formula	space group	case	theory	remark	result	expt.
Ag₂HgSiSe₄	I4̄2m, tetragonal	-	the study of doping limits (r2SCAN+rVV10, against HSE06's band edges)	-	n-type doping limit below the conduction-band bottom 0.249 eV	-
Na₃AgIn₂	Fd3̄m, cubic	-	r²SCAN	-	density 4.24 g/cm³; energy above competing phases -6 meV/atom; cohesive energy 2.01 eV/atom; states at Fermi level 0.36 per eV per atom	-
Sr2CuTeO6	I4/m	(301) surface	r2SCAN+U	-	surface energy 1.29 J/m2	-
AgMg2GaS4	I-42m	(110) surface	band alignment in G0W0 (on r2SCAN's bands)	from the mean of two faces 0.3 eV apart	ionisation energy by G0W0 at the most stable face 7.44 eV; electron affinity by G0W0 3.68 eV	-
TlGaTe₂	I4/mcm, tetragonal	-	HSE	-	volume 31.8 Å³/atom	volume = 30.48 Å³/atom (diffraction)
Cs₂(SH)I	P2₁/m, monoclinic	-	r2SCAN+rVV10	-	formation energy -1.29 eV/atom	-
CaPb₃Te₄	R3̄m, rhombohedral	-	r²SCAN	-	net magnetic moment 0.00 μB/atom	-
Cd₂TeSe	P4̄m2, tetragonal	(001) face	r2SCAN+rVV10	-	surface energy 0.50 J/m2	-
Li₂MgGeTe₄	I4̄, tetragonal	(100) face, against: CdTe	r2SCAN+rVV10	-	semilocal ionisation energy 5.48 eV; semilocal electron affinity 4.10 eV	-
hcp Ni	P6₃/mmc, hexagonal	(0001) face	r²SCAN	-	surface energy 2.04 J/m2	Ni (Fm-3m): mean surface energy = 2.385 J/m² (high temperature, printed temperature unit doubtful)
EuGdPd₂P₂	P6₃/mmc, hexagonal	(112̄8) face	r²SCAN	-	surface energy 1.15 J/m2	-
Sc₅Si₄	Pnma, orthorhombic	(101) face	r²SCAN	-	surface energy 1.41 J/m2	-
HfTi₂N₂	Immm, orthorhombic	-	GGA-PBEsol	-	net magnetic moment 0.00 μB/atom	-
AlSb	F4̄3m, cubic	(110) face	the study of adsorption in HSE06+D4 (starting from r2SCAN+rVV10's structures)	-	adsorption energy of C by HSE06+D4 4.08 eV	-
YScSe2	R3m	-	r2SCAN+rVV10	-	bulk modulus 87 GPa	-
Fe3GaSi2	P6/mmm	(10-10) surface	r²SCAN	-	adsorption energy of H by r2SCAN -0.35 eV; adsorption energy of CO by r2SCAN -1.82 eV; adsorption energy of H less that of CO by r2SCAN 1.47 eV	-
TiWB	Cmcm, orthorhombic	(010) face	learned potential, on a structure that it relaxed and DFT didn't	-	adsorption energy of CO by a learned potential, on a structure that it relaxed and DFT didn't -3.31 eV	-
Ca2Ni6As5	C2/m	-	r²SCAN	-	bulk modulus 97 GPa	-
Zr₄CuGe	I422, tetragonal	(111) face	r²SCAN	-	surface energy 1.88 J/m2	-
BaPdBi	Pnma	(101) surface	GGA-PBEsol	-	work function 2.33 eV	-
Ag3Cd2F7	Cmc21	neutral Ag vacancy	r2SCAN+rVV10	unsure	change of the net moment by a vacancy 0.00 μB	-
Sr₈V₆O₁₉	Pmmm, orthorhombic	-	r²SCAN	-	shear modulus 89 GPa; Young's modulus 224 GPa	-
BiInS3	Pnma	-	r2SCAN+rVV10	-	volume 23.8 Å³/atom	-
YS₂	P2₁/c, monoclinic	(102) face	r²SCAN	-	surface energy 0.65 J/m2	-